Calculated properties

rutile TiO₂ in P4₂/mnm, #136 / PET-OMat-S (machine-learned potential) / volume per atom 10.7 Å³ per atom; vs measured: volume = 10.40 Å³/atom (diffraction)
S1 Zn1 in P6₃/mmc, #194 / GGA-PBE / volume per atom 16.9 Å³ per atom; vs measured: S1 Zn1 (4-layer polytype, P63mc): volume = 19.81 Å³/atom (diffraction)
Na3CuO3 in P42/mnm, +0.75% biaxial strain in the (110) plane / GGA-PBEsol / volume per atom 13.4 Å³ per atom; vs measured: unstrained Na3CuO3 (Cmce): volume = 12.85 Å³/atom (diffraction)
Au2 Pd1 Sn1 in C2/m, #12, pressurized to 0.5 GPa / GGA-PBEsol / volume per atom 17.9 Å³ per atom
Al8 Mo1 Ta2 Ti1 in Imm2, #44 / GGA-PBEsol / volume per atom 15.5 Å³ per atom
simple cubic Ge in Pm-3m, #221 / revPBE / volume per atom 20.2 Å³ per atom; vs measured: Ge (Fd-3m): volume = 22.63 Å³/atom (diffraction)
Mo1 Si6 W2 in C222, #21, pressurized to 8 GPa / GGA-PBEsol / volume per atom 12.9 Å³ per atom
CdO in F-43m / PW91 / volume per atom 17.0 Å³ per atom; vs measured: CdO (Fm-3m): volume = 12.95 Å³/atom (diffraction)
Nb1 P2 Ta1 in Imm2, #44 / MACE-MPA-0+D3(BJ) (machine-learned potential) / volume per atom 15.0 Å³ per atom
Hf1 O8 Si1 Ti2 in Pm, #6, uniaxial [010] strain of +1.5% / GGA-PBEsol / volume per atom 10.3 Å³ per atom
BiSbSe3 in R3m, at 8 GPa / DFT-LDA / volume per atom 22.9 Å³ per atom
Au1 In2 Sb2 in P-1, #2, under biaxial strain of -1.5% in the (001) plane / GGA-PBEsol / volume per atom 24.0 Å³ per atom
Li2 Nb1 O6 Ta1 in R3, #146, under biaxial strain of +4.5% in the (0001) plane / PET-OMAD-S (machine-learned potential) / volume per atom 11.9 Å³ per atom
Ba1 Ge2 O6 Pb1 in P4/mmm, #123 / GGA-PBE / volume per atom 12.5 Å³ per atom
Al1 Ga1 In2 N4 in P3m1, #156, uniaxial [0001] strain of +2.4% / PET-MAD-S 1.6+D3(BJ) (machine-learned potential) / volume per atom 13.2 Å³ per atom
ScLuTa2O8 in P2 / MACE-MPA-0 (machine-learned potential) / volume per atom 12.3 Å³ per atom
C5 Ge2 Nb1 Si6 in R3m, #160 / GFN1-xTB (tight binding) / volume per atom 14.9 Å³ per atom
CoPdSi2 in P21, +2% biaxial strain in the (001) plane / SevenNet-0 (machine-learned potential) / volume per atom 12.8 Å³ per atom
SnPdS2 in Imma / r²SCAN / volume per atom 21.9 Å³ per atom
trigonal Te in P3₁21, #152, pressurized to 1.5 GPa / PBE+D4 / volume per atom 30.8 Å³ per atom; vs measured: Te (P3121) at ambient pressure: volume = 33.99 Å³/atom (diffraction)
Ag1 Al2 Cu1 in P2/m, #10, under biaxial strain of -1.2% in the (001) plane / r²SCAN / volume per atom 14.8 Å³ per atom
Cd1 O2 Sn1 in P4mm, #99 / rev-vdW-DF2 / volume per atom 17.4 Å³ per atom
Cr1 N3 Nb1 Ti1 in P-3m1, #164, uniaxial [0001] strain of +3.6% / PET-OMat-S (machine-learned potential) / volume per atom 9.9 Å³ per atom
In2BN3 in P3m1 / GGA-PBEsol / volume per atom 12.2 Å³ per atom